Computed values

Formula, Symmetry, Theory, Mean atomic volume [Å³ per atom], experimental value
RuFeTiGe, F-43m, r²SCAN, 12.9, -
Ta2Nd2O7Cl2, C2/m, HSE, 14.7, -
Si3AsP2, P-62m, r2SCAN+rVV10, 23.1, -
TaAlYb2O6, Fm-3m, r²SCAN, 11.3, -
Cr3Cs3Te4, P6_3/m, r2SCAN+rVV10, 36.5, -
FePO4, C2, r²SCAN, 18.7, FePO4 (P3121): volume 13.94 Å³/atom (diffraction)
RbKS, Pnma, r²SCAN, 32.5, -
SnIrTh, P-62m, r²SCAN, 22.7, -
Mn3TeS2, Cmcm, r²SCAN, 19.6, -
CrTlTe2, P-3m1, r2SCAN+rVV10, 28.4, -
Mn4Sr4O11, Amm2, GGA-PBEsol, 11.9, -
TlNaS2, I4/mcm, r²SCAN, 23.3, -